Calculated properties

formula, symmetry, case, functional, remark, result, experiment
SbB3N4, Pmm2, -, DFT-LDA, doubtful: it includes the strain energy of another functional's geometry, ΔEf -0.31 eV/atom, -
AgBr, F-43m, -, DFT (PBEsol), -, arithmetic mean of the Voigt and Reuss shear moduli 3.96 GPa; Hill-averaged Young's modulus 11.46 GPa; energy relative to the rock-salt phase 6.23 meV atom⁻¹; Poisson's ratio (Voigt–Reuss–Hill average) 0.448; polycrystalline longitudinal sound velocity 2.789 km/s; polycrystalline transverse sound velocity 0.856 km/s, "AgBr (Fm-3m): Young's modulus = 24.7 GPa, Poisson's ratio = 0.401 (isotropic-solid value), longitudinal speed of sound = 3.06 km/s (low temperature, LA phonon velocity near zone centre); AgBr (rocksalt, Fm-3m): shear modulus = 9 GPa"
HfZrTi2Si8, Cm, "+2.4% biaxial strain in the (001) plane, other dimensions held", DFT (PBE), doubtful, E_strain 18.60 meV atom⁻¹, -
GdLaCo₁₀, Pmmm, -, PBE+U, -, magnetization M 0.59 Bohr magnetons per atom, -
Pb₂HfTiO₆, P4mm, -, DFT (PBEsol), doubtful, effective mass of electrons 0.94 m_0, -
BaSb₂, P2₁/m, +1.5% axial strain in the [010] direction, DFT (PBE), doubtful, electronic density of states near the Fermi level (within about 0.2 eV) 0.146 states/eV per atom, -
SiO2, P6222, -, PBE0@PBE, -, theoretical band-gap energy 8.14 eV, SiO2 (phase not stated): band gap = 9.0 eV (indirect)
YSi2, P6/mmm, +2% biaxial strain in the (0001) plane, DFT (PBEsol), -, volume 19.1 Å3/atom, unstrained YSi2 (P6/mmm): volume = 17.53 Å³/atom (diffraction)
ScCuZr2O6, I-42m, -, DFT (PBEsol), doubtful, orientationally averaged effective hole mass (harmonic average) 2.899 m_0, -
Rb₃As₅O₉, P31m, -, BLYP, -, orientationally averaged effective hole mass (harmonic average) 1.984 m_0, -
Sc₂AlGaN₄, P-1, ordered P-1 structure with 60% unlike-atom pairs, PBE0, -, theoretical band-gap energy 2.94 eV, -
In₃GaSe₂S₂, P3m1, (0001) in-plane biaxial strain of -3%, PBE+D3(BJ), -, effective mass of electrons 0.14 m_0, -
Ag₂In, P6₃/mmc, at 2.5 GPa, PW91, -, electronic density of states near the Fermi level (within about 0.2 eV) 0.246 states/eV per atom, -
Pb₂HfZrO₆, P4/mmm, lattice fixed to that of Ba₂HfZrO₆, DFT (PBE), -, mean NN distance 2.280 Å; mean distance between the lead site and the 12 closest atoms 2.982 Å, -
cubic perovskite CsCdF₃, Pm-3m, (001) in-plane biaxial strain of -2%, DFT (PBEsol), without LO-TO splitting, highest phonon wavenumber at q = 0 (without LO–TO splitting) 438 cm-1, -
spinel Co₃S₄, -, (110) in-plane biaxial strain of -0.75%, DFT (PBE), -, electronic density of states near the Fermi level (within about 0.4 eV) 0.653 states/eV per atom; E_strain 1.062 meV atom⁻¹; avg. in-plane stress (+ = tension) -1.520 GPa, -
Li₂MgTl, Fm-3m, -, SCAN, -, electronic density of states near the Fermi level (within about 0.2 eV) 0.279 states/eV per atom; mean magnitude of the group velocity on the Fermi surface 10.57 10⁵ m/s, -
BiSbSeTe₂, P2₁/m, (010) in-plane biaxial strain of +2.4%, PBE+D3(BJ), without LO-TO splitting, highest phonon wavenumber at q = 0 (without LO–TO splitting) 169 cm-1, -
AuAg₉InBi, Pm, -, DFT (PBEsol), -, ΔEf -0.01 eV/atom, -
PtS₂, P-3m1, -, DFT-LDA, -, volume 16.4 Å3/atom, volume = 18.26 Å³/atom (diffraction)
SrF2, P42/mnm, -, DFT (PBE), -, volume 20.1 Å3/atom, SrF2 (Fm-3m): volume = 16.26 Å³/atom (diffraction)
CsNaGe2Br6, Pm, -, DFT (PBEsol), -, ΔEf -1.14 eV/atom, -
Li₂TaNbO₆, R-3, -, revPBE, -, effective mass of electrons 0.61 m_0, -
hexagonal Pt₂Si, -, (0001) in-plane biaxial strain of -4.5%, r2SCAN+SOC, -, volume 14.4 Å3/atom, unstrained Pt2Si (I4/mmm): volume = 15.49 Å³/atom (diffraction)
InGa, Aem2, +1.2% uniaxial strain along [001], r2SCAN meta-GGA, -, volume 24.1 Å3/atom, -
La₂NiIn₅Ga₅, I-4m2, (001) in-plane biaxial strain of -0.8%, DFT (PBE), -, strain component in the direction normal to (001) 0.589 %, -
PbSe, Fm-3m, lattice fixed to that of PbS, optB88-vdW, -, arithmetic mean of the Voigt and Reuss shear moduli 33.65 GPa; Hill-averaged Young's modulus 88.06 GPa; C11 193.8 GPa; C12 18.10 GPa; C44 15.37 GPa, "unstrained PbSe (Fm-3m): shear modulus = 25.3 GPa (300 K, from measured sound speeds, ultrasonic pulse-echo), C44 = 15.91 GPa (298 K); unstrained PbSe (cubic, Fm-3m): C11 = 117.8 GPa (single crystal, 298 K); unstrained PbSe (rock salt, Fm-3m): Young's modulus = 65.2 GPa (ultrasonic sound velocity), C12 = 19.3 GPa (298 K)"
LaZnSbO, P4/nmm, -, r2SCAN0, -, theoretical band-gap energy 1.58 eV, -
ScGe₂SbTe₅, P3m1, (10-10) in-plane biaxial strain of +1%, PBE0, "doubtful: the k-points may have missed a band edge, or a crossing of bands", theoretical band-gap energy 1.29 eV, -
NaLiNb₂O₆, R3, "+2% strain along [0001], no Poisson relaxation", PET-OMAD-S+D3(BJ) (machine-learned potential), -, "E_strain 2.889 meV atom⁻¹; σ (uniaxial, tension positive) 4.027 GPa", -
Hf3C2, P63/mmc, at 1.5 GPa, DFT (PBEsol), -, electronic density of states near the Fermi level (within about 0.2 eV) 0.262 states/eV per atom, -
CeZr, R-3m, +1% biaxial strain in the (0001) plane, DFT (PBEsol), -, cell parameter a 3.239 Å; c-axis lattice parameter 15.98 Å; mass per unit volume 7.934 g/cm³; mean NN distance 3.239 Å; shortest Ce nearest-neighbour distance 3.239 Å; distance from cerium to the furthest atom in its first coordination sphere 3.255 Å, -